Calculations on rhombohedral InO₃Sc in R3c with LDA yield a Hill-averaged shear modulus G_H of 74.02 GPa, a Hill-averaged Young's modulus of 196.4 GPa, a stiffness matrix element C11 of 315.5 GPa, a stiffness matrix element C12 of 168.1 GPa and a stiffness matrix element C13 of 130.2 GPa. With PBE, we obtain for tetragonal barium aluminum tantalate in P4/mmm a Hill-averaged shear modulus G_H of 104.7 GPa, a Hill-averaged Young's modulus of 256.7 GPa, a stiffness matrix element C11 of 308.9 GPa, a stiffness matrix element C12 of 99.86 GPa and a stiffness matrix element C13 of 99.33 GPa. Calculations on In2GaP2Sb in P3m1 with PBEsol (remark: doubtful) yield a Hill-averaged shear modulus G_H of 30.14 GPa, a Hill-averaged Young's modulus of 77.34 GPa, a stiffness matrix element C11 of 104.9 GPa, a stiffness matrix element C12 of 38.09 GPa, a stiffness matrix element C13 of 32.85 GPa and a stiffness matrix element C33 of 118.0 GPa. Calculations on hexagonal ordered Si₀.₅Ge₀.₅ in P6̄m2 with PBE yield a Hill-averaged shear modulus G_H of 54.84 GPa, a Hill-averaged Young's modulus of 132.0 GPa, a stiffness matrix element C11 of 157.2 GPa, a stiffness matrix element C12 of 39.35 GPa and a stiffness matrix element C13 of 24.12 GPa. With PBEsol, we obtain for orthorhombic yttrium orthoaluminate in Imma a Hill-averaged shear modulus G_H of 104.2 GPa, a Hill-averaged Young's modulus of 266.4 GPa, a Poisson's ratio from the Hill-averaged bulk and shear moduli of 0.278, a longitudinal wave velocity of the polycrystalline aggregate of 7.925 km/s and a v_t (polycrystal) of 4.392 km/s. Measurements on YAlO3 (Pnma) find a longitudinal speed of sound of 8.13 km/s (at room temperature, from the elastic moduli and density). Measurements on YAlO3 (perovskite structure, Pnma) find a transverse speed of sound of 4.57 km/s (polycrystal). Calculations on rhombohedral Co₃PtSi₄ in R3 with GFN1-xTB (tight binding) yield a Hill-averaged shear modulus G_H of 50.53 GPa, a Hill-averaged Young's modulus of 136.0 GPa, a stiffness matrix element C11 of 223.5 GPa, a stiffness matrix element C12 of 124.5 GPa, a stiffness matrix element C13 of 111.1 GPa and a stiffness matrix element C33 of 188.3 GPa. With SevenNet-0+D3(BJ) (machine-learned potential), we obtain for monoclinic HfPtS₄ in P2/m a Hill-averaged shear modulus G_H of 15.97 GPa, a Hill-averaged Young's modulus of 43.60 GPa and a Poisson's ratio from the Hill-averaged bulk and shear moduli of 0.365. Calculations on tetragonal MnOsWZr in I4̄m2 with PET-OMat-S (machine-learned potential) yield a Hill-averaged shear modulus G_H of 65.64 GPa, a Hill-averaged Young's modulus of 178.5 GPa, a highest zone-center phonon frequency of the computed cell of 239.2 cm-1, a Poisson's ratio from the Hill-averaged bulk and shear moduli of 0.360, a longitudinal wave velocity of the polycrystalline aggregate of 4.662 km/s and a v_t (polycrystal) of 2.180 km/s.